Simulation summary

## AgNCO (space group Cmcm, orthorhombic)
HSE06+D3 results
remark: doubtful: it relaxed to a cell whose proportions differ from the given one's by over 8%
computed band gap: 3.58 eV
lab value: optical gap 4.0 eV (optical)

## intermetallic NbFe2In (space group Fm-3m, cubic), -1% (110) biaxial strain
GGA-PBEsol results
atomic volume: 13.7 A^3/atom

## KAg4NBr2 (space group R-3m)
r2SCAN meta-GGA results
density of states within about 0.4 eV of the Fermi energy: 0.147 states/eV per atom

## tetragonal TaNi3, +1.2% (100) biaxial strain
r2SCAN meta-GGA results
remark: without LO-TO splitting
highest Γ-point phonon frequency: 253 cm^-1

## Cs2Ga2As2O (space group C2/m)
HSE06 hybrid DFT results
unit-cell edge length a: 12.31 angstrom
cell parameter along the b axis: 4.123 angstrom
c-axis lattice parameter: 8.597 angstrom
mass density: 5.024 g/cm3
average distance from each atom to its closest neighbor: 2.453 angstrom
cell angle beta (conventional cell): 120.1 deg

## Nb4InC2P (space group P-6m2)
PET-MAD-S 1.6 (machine-learned potential) results
remark: without LO-TO splitting
highest Γ-point phonon frequency: 573 cm^-1

## intermetallic Mg4RhAu (space group P4/mmm, tetragonal)
HSE06 hybrid DFT results
heat of formation: -0.48 eV atom⁻¹

## InAl3N3P (space group Amm2), on the lattice of GaAl3N3P
r2SCAN meta-GGA results
lowest ω_opt(Γ) (< 0 if imaginary): 12.27 cm^-1